DFT results

rhombohedral BaIn2O4 (R-3m), [1-100]–[11-20] shear strain: +1.8% by rev-vdW-DF2 -> strain-induced change in total energy 0.300 meV/atom, tangential stress 0.299 GPa
rhombohedral Ba4CaTe5 (R-3m), -1.5% equibiaxial strain in (0001) by HSE06 -> calculated E_g^dir 2.708 eV, strain-induced change in total energy 3.160 meV/atom, mean in-plane stress (negative in compression) -0.748 GPa
triclinic Ge4P4Ru (P1), -2.25% strain applied along the [100] axis by MVS -> directionally averaged hole effective mass (harmonic mean) 0.996 m_e
CuInSe2 (R-3m) by PBEsol -> atomic volume 20 Å^3/atom [lab value: CuInSe2 (I-42d): volume = 24.29 Å³/atom (diffraction)]
orthorhombic C3H3IO2 (Cmce), at p = 2 GPa by HSE06+D3(BJ) -> calculated E_g 3.3 eV
orthorhombic GeLi2S4Zn (Fmm2) by SevenNet-l3i5+D3(BJ) (machine-learned potential) -> ΔE vs. I-4 order 12.86 meV/atom
tetragonal CdCu2S4Si (I-42m) by BLYP -> atomic volume 21 Å^3/atom [lab value: CdCu2S4Si (Pmn21): volume = 19.24 Å³/atom (diffraction)]
monoclinic Co4NiRu (C2/m) by PBEsol -> wavenumber of the lowest-lying optical phonon at the Brillouin zone centre (negative if imaginary) -88.04 cm⁻¹
triclinic C8H12O4 (P-1), at p = 4 GPa by r2SCAN+D3(BJ) -> wavenumber of the lowest-lying optical phonon at the Brillouin zone centre (negative if imaginary) 98.98 cm⁻¹
BaRh2B2 (I4/mmm) by WC -> DOS within ~0.2 eV of E_F 0.253 states/eV per atom
tetragonal CoIrZr2 (P4/mmm) by PBEsol -> atomic volume 17 Å^3/atom
tetragonal BSb (P4_2/mnm), [110]–[001] shear strain: +3.6% by r2SCAN -> directionally averaged hole effective mass (harmonic mean) 0.266 m_e, strain-induced change in total energy 5.830 meV/atom, tangential stress 2.706 GPa